Computed values

compound; method; atomic volume [Å³/atom]; experiment
scheelite HfGeO₄; r²SCAN; 10.3; volume = 10.34 Å³/atom (diffraction)